DFT results

Measurements on unstrained ZnO (P63mc) find a band gap of 3.37 eV (300 K).
Q: What does PBEsol give for ZnO (P42/mnm) (+2% biaxial strain in the (001) plane)?
A: The calculated smallest direct gap is 0.596 eV.

Q: What does HSE06@PBE give for SnGeC2 (Cm)?
A: The calculated smallest direct gap is 2.814 eV.

Task: estimate the r2SCAN result for ordered Ga0.4Al0.6As (I-4m2) (P = 6 GPa).
Answer: calculated smallest direct gap 1.659 eV

Measurements on unstrained SrTiO3 (cubic perovskite, Pm-3m) find a smallest direct gap of 3.75 eV.
Task: estimate the PBEsol result for cubic SrTiO3 (Pm-3m) (-0.8% uniaxial strain along [110]).
Answer: calculated smallest direct gap 2.154 eV

Task: estimate the PBE0 result for GaInBi2O6 (P-6m2).
Answer: calculated smallest direct gap 3.799 eV

Task: estimate the PBE0 result for TiGe2O6 (C2) (+2.25% biaxial strain parallel to (001)).
Answer: calculated smallest direct gap 6.800 eV

Task: estimate the HSEsol result for ordered In0.5Ga0.5Te (I222) (remark: doubtful: the k-points may have missed a band edge, or a crossing of bands).
Answer: calculated smallest direct gap 0.478 eV

Task: estimate the PBEsol+D3(BJ) result for ordered In0.5Al0.5Sb (P-4m2) (+4.5% [001]/[110] shear strain).
Answer: calculated smallest direct gap 0.619 eV

Q: What does HSE06@PBE give for HfIn2SiO7 (Cm) (in the In2GeSiO7 lattice)?
A: The calculated smallest direct gap is 4.372 eV.

As measured, unstrained In2ZnTe4 (I-4) has a smallest direct gap of 1.87 eV (reflectivity).
Task: estimate the HSE06@PBE result for In2ZnTe4 (I-4) (+1.6% biaxial strain parallel to (001)).
Answer: calculated smallest direct gap 1.421 eV

Task: estimate the HSE06+D3(BJ) result for Mg4As2O9 (P-3c1) (-3.6% biaxial strain parallel to (0001)).
Answer: calculated smallest direct gap 5.288 eV

Q: What does HSE03 give for Ga2Cu3ScO6 (C2/m) (in the ScCu3In2O6 lattice)?
A: The calculated smallest direct gap is 1.973 eV.

As measured, unstrained CaF2 (Fm-3m) has a smallest direct gap of 12.1 eV (far-UV reflectance).
Q: What does mBJ give for fluorite CaF2 (+2.4% biaxial strain parallel to (001))?
A: The calculated smallest direct gap is 10.09 eV.

Q: What does HSE06@PBE give for PbCaF4 (R-3m)?
A: The calculated smallest direct gap is 6.214 eV.

Task: estimate the PBEsol result for Sn2ZrS6 (C2/m) (-1.5% biaxial strain parallel to (001)).
Answer: calculated smallest direct gap 1.040 eV

Task: estimate the PBE0@PBE result for SnTeO4 (Cmmm) (P = 10 GPa).
Answer: calculated smallest direct gap 3.635 eV

Q: What does HSE06@PBE give for a sheet of Sn3S4Se2 (+1.5% uniaxial strain in its plane, at right angles to a shortest lattice vector)?
A: The calculated smallest direct gap is 1.740 eV.

Task: estimate the PBEsol result for Ga3ScO6 (Cm).
Answer: calculated smallest direct gap 2.830 eV

Q: What does r²SCAN+D3(BJ) give for In5Ga3Se8 (P3m1)?
A: The calculated smallest direct gap is 0.796 eV.

Q: What does HSE03 give for Ga2InN3 (Imm2)?
A: The calculated smallest direct gap is 1.454 eV.

Experimentally, unstrained NbNaO3 (Pbcm) has a smallest direct gap of 4.45 eV (295 K, spectroscopic ellipsometry).
Task: estimate the GW (G₀W₀@PBE) result for NbNaO3 (Amm2) (uniaxially strained by -3% along [010]).
Answer: calculated smallest direct gap 4.279 eV

Task: estimate the HSE06@PBE result for SnGeSi2O8 (Pm) (-2% biaxial strain parallel to (010)).
Answer: calculated smallest direct gap 4.147 eV

Task: estimate the HSE06+D3(BJ) result for ordered Ge0.5Si2.5N4 (Pm) (under biaxial strain of -3% in the (010) plane, other dimensions fixed).
Answer: calculated smallest direct gap 5.785 eV

Q: What does HSE06@PBE give for Al2Ga3InN6 (Cm) (+3.38% [100]/[010] shear strain)?
A: The calculated smallest direct gap is 2.747 eV.